Crystal & Symmetry & Case & measured & Theory & Remark & Result \\
\hline
BiSbF6 & Amm2, no. 38 & - & - & r2SCAN & doubtful: the cell and its end members may not have kept one structure & energy of mixing from BiF3 and SbF3 in the Cmcm structure 10.62 meV/atom \\
Bi2SrO6 & P-31m, no. 162 & biaxial ε_∥ = +3%, (10-10) plane & unstrained Bi2SrO6 (P-31m): volume = 15.77 Å³/atom (diffraction) & r2SCAN+SOC & - & volume 16.6 Å³/atom \\
zirconium(IV) nitride (Zr3N4) & R-3m, no. 166 & biaxial ε_∥ = +1.6%, (0001) plane & - & r2SCAN & - & energy relative to the unstrained cell 8.725 meV/atom; mean in-plane stress, positive in tension 7.131 GPa \\
In4NSbPAs & Cm, no. 8 & -0.75% [010] uniaxial strain & - & r2SCAN & - & volume 25.3 Å³/atom \\
BiLi2IO6 & Fm-3m, no. 225 & - & - & PBE0 & - & volume 13.9 Å³/atom \\
Sr2TeBr2 & C2/m, no. 12 & - & - & PBEsol+D3 & - & volume 33.8 Å³/atom \\
SrRu2O6 & P-31m & -4.5% biaxial strain in the (0001) plane & - & LDA & - & lowest optical phonon at the zone centre (negative if imaginary) 110.4 cm⁻¹ \\
K2Li2ThO4 & C2/m & -2.25% biaxial strain in the (001) plane & - & HSE06 & - & calculated band gap 4.87 eV \\
wurtzite zinc oxide & - & shear strain of +1.8% between the [1-100] and [11-20] directions & - & r2SCAN & - & mean distance to the nearest neighbour 1.974 Å; shortest distance from Zn to its first shell of neighbours 1.974 Å; longest distance from Zn to its first shell of neighbours 1.981 Å \\
PtPd2Cs2Se4 & Fmmm, no. 69 & biaxial ε_∥ = -1.5%, (010) plane & - & r2SCAN+D3(BJ) & - & volume 27.9 Å³/atom \\
CuPd4 & I4/mmm, no. 139 & - & - & HSE06 & - & calculated band gap 0.00 eV \\
ordered FeSn0.5Si0.5 & Immm, no. 71 & - & - & LDA & - & density of states within about 0.4 eV of the Fermi level 0.699 states/eV per atom \\
Ni5V & C2/m, no. 12 & - & - & PBEsol & without LO-TO splitting & highest zone-center phonon 285 cm-1 \\
PoTeCl2 & C2/m & - & - & optPBE-vdW & - & electron effective mass 0.20 m_e \\
Al2C & P63/mmc & - & - & WC & - & density of states within about 0.2 eV of the Fermi level 0.061 states/eV per atom \\
Pt3Te5Se & R3, no. 146 & - & - & BEEF-vdW & - & volume 26.2 Å³/atom \\
ScSb2Se3SBr & Cm, no. 8 & - & - & HSE06 & doubtful: it includes the strain energy of another functional's geometry & energy of mixing from ScSb2S4Br and ScSb2Se4Br in the C2/m structure -5.592 meV/atom \\
Ti2MoAl & P4/mmm & - & - & HSE06 & - & elastic constant C13 94.93 GPa; elastic constant C33 223.6 GPa; elastic constant C44 44.14 GPa; Poisson's ratio (Hill average) 0.322; longitudinal speed of sound in a polycrystal 6.338 km/s; transverse speed of sound in a polycrystal 3.247 km/s \\
AgAuK2S2 & C2/m, no. 12 & - & - & WC & doubtful & hole mass (harmonic mean over directions) 0.407 m_e \\
VWCN & Pmn21 & - & - & PBEsol & without LO-TO splitting & highest zone-center phonon 791 cm-1 \\
Al2NaS3I & Cm, no. 8 & - & - & PBEsol & - & bulk modulus 26 GPa \\
ZrTeHI & R3m, no. 160 & - & - & r2SCAN+D3(BJ) & - & lattice constant a 3.765 Å; lattice constant c 22.42 Å; density 6.276 g/cm³; mean distance to the nearest neighbour 2.557 Å \\
Hf3Sr2S8 & C2/m, no. 12 & external pressure of 6 GPa & - & PET-MAD-S 1.6 (machine-learned potential) & - & volume 23.2 Å³/atom \\
Al2LiSc3 & P4/mmm, no. 123 & - & - & PET-MAD-S 1.6 (machine-learned potential) & without LO-TO splitting & highest zone-center phonon 363 cm-1 \\
PbSr4Se5 & I4/m, no. 87 & - & - & mBEEF & - & hole mass (harmonic mean over directions) 0.391 m_e \\
HfBaSe3 & R-3c, no. 167 & - & - & PBEsol & - & formation energy -1.62 eV/atom \\
K2MgGeCl6 & R-3 & - & - & PBEsol & - & electron effective mass 0.53 m_e \\
Au2CuSn & R3m & - & - & HSE06 & - & formation energy -0.03 eV/atom \\
Ga2SbTe4 & I4/m, no. 87 & - & - & GAM & - & density of states within about 0.2 eV of the Fermi level 0.712 states/eV per atom \\
CaSr2F6 & Immm, no. 71 & - & - & SevenNet-0 (machine-learned potential) & - & formation energy -3.91 eV/atom \\
Ag4ZnCa & F-43m, no. 216 & - & - & r2SCAN & - & calculated band gap 0.00 eV \\
AlGa2P2As & I-4m2, no. 119 & - & - & r2SCAN & - & formation energy -0.57 eV/atom \\